At the MS2 level, pseudowollastonite-type O3SiSr shows a formation energy of -3.07 eV/atom. When O3SiSr (C2/c) is measured, the formation enthalpy is -3.219 eV/atom (single crystal, 298 K).
According to vdW-DF2, Lu2O3 (Ia-3) has a formation energy of -3.88 eV/atom. Measurements on it find a formation enthalpy of -1878.2 kJ/mol (298.15 K).
At the PBEsol level, tetragonal Mo5Si3 (I4/mcm) shows a formation energy of -0.46 eV/atom. In the lab, it shows a formation enthalpy of -310.2 kJ/mol (tetragonal).
According to optB88-vdW, A15 GaV3 has a formation energy of -0.15 eV/atom.
According to rev-vdW-DF2, INa (Fm-3m) has a formation energy of -1.30 eV/atom. When it is measured, the formation enthalpy is -287.7 kJ/mol (compiled standard enthalpy).
According to r²SCANh, orthorhombic MnO3Tb has a formation energy of -3.06 eV/atom.
At the PBEsol level, NTi shows a formation energy of -1.94 eV/atom. Measurements on it find a formation enthalpy of -334.4 kJ/mol (298 K).
At the LDA level, SmRh2 (Fd-3m) shows a formation energy of -0.69 eV/atom. Measurements on it find a formation enthalpy of -197 kJ/mol (by direct synthesis calorimetry).
According to r²SCAN-L, CeP12Ru4 (Im-3) has a formation energy of -0.69 eV/atom.
At the LAK level, KAg2PS4 (I-42m) shows a formation energy of -0.67 eV/atom.
According to LDA, Cr2O4Si (Fddd) (remark: it relaxed far from the starting structure) has a formation energy of -2.20 eV/atom.
At the vdW-DF-cx level, ferroselite (FeSe2) shows a formation energy of -0.43 eV/atom. As measured, it has a formation enthalpy of -108.7 kJ/mol, or -0.3755 eV/atom (powder, 298.15 K, assessed thermochemical data).
At the optB86b-vdW level, Nb3Au (Pm-3n) shows a formation energy of -0.11 eV/atom.
According to r²SCAN+rVV10, rock-salt BaSe (Fm-3m) has a formation energy of -2.40 eV/atom. Experiment gives it a formation enthalpy of -378.7 kJ/mol (powder, 298.15 K, aqueous solution calorimetry).
According to revTPSS, CsDyTe3Zn (Cmcm) has a formation energy of -1.12 eV/atom.
At the MS2 level, B2 MgY (Pm-3m) shows a formation energy of -0.13 eV/atom. When it is measured, the formation enthalpy is -25.3 kJ/mol, or -0.131 eV per atom (by calorimetry).